formula  space group  system  experiment  functional  remark  calculated E<sub>gap</sub> [eV]
orthorhombic V<sub>11</sub>Fe  Immm  (001) slab, 6.2-Å-thick slab  -  DFT-HSE06  -  0.00
tetragonal Ag<sub>4</sub>Cu  P4/nmm  (110) slab, 8.1-Å-thick slab  -  r2SCAN+D3(BJ)  -  0.00
hexagonal Sc<sub>6</sub>ZnBi<sub>2</sub>  P-62m  (10-10) slab, 20.2-Å-thick slab  -  DFT-HSE06  -  0.00
monoclinic SrCa<sub>4</sub>O<sub>5</sub>  C2/m  (010) slab, 6.8-Å-thick slab  -  DFT-HSE06  -  3.27
Ru<sub>2</sub>Si  -  (010) film, ≈8-Å-thick layer  -  HSE12  -  0.00
Ca2RuH6  Fm-3m  (111) surface, 4.1 Å film  -  GW (G₀W₀@r2SCAN)  doubtful  4.36
hexagonal Mg<sub>3</sub>La<sub>3</sub>Pt<sub>2</sub>Pd  P-62m  -  -  DFT-HSE06  -  0.00
rhombohedral W<sub>4</sub>Mo<sub>3</sub>  R3m  (11-20) slab, 8.9-Å-thick slab  -  DFT-PBEsol  -  0.00
hexagonal ZrSe<sub>2</sub> (zirconium diselenide)  P-6m2  -  ZrSe2 (phase not stated): band gap 1.2 eV (single crystal, 298 K, indirect, E perpendicular to c, optical transmission)  HSE03  -  0.43
Rh<sub>2</sub>CoSe<sub>6</sub>  -  (100) film, film thickness ~9 Å, plane indexed on the ordered lattice, Te replacing the outermost Se atoms  -  optB88-vdW  -  0.00
orthorhombic La<sub>2</sub>AuCu  Pmn2<sub>1</sub>  -  -  DFT-r2SCAN  -  0.00
rhombohedral HfS<sub>2</sub> (hafnium disulfide)  R-3m  -  HfS2 (P-3m1): band gap 2.06 eV (an indirect gap, at 20 K, by optical transmittance and thermoreflectance, on a single crystal)  evGW0@PBEsol  -  2.00